Simulation summary

According to hybrid DFT (HSE06), ZrCu2Te3 (space group Imm2) has an atomic volume of 29.3 A^3/atom.

According to DFT (r2SCAN), BaZnO2 (barium zincate) (space group P3_121) has an atomic volume of 16.8 A^3/atom. In experiments on it, the volume is 17.00 Å³/atom (diffraction).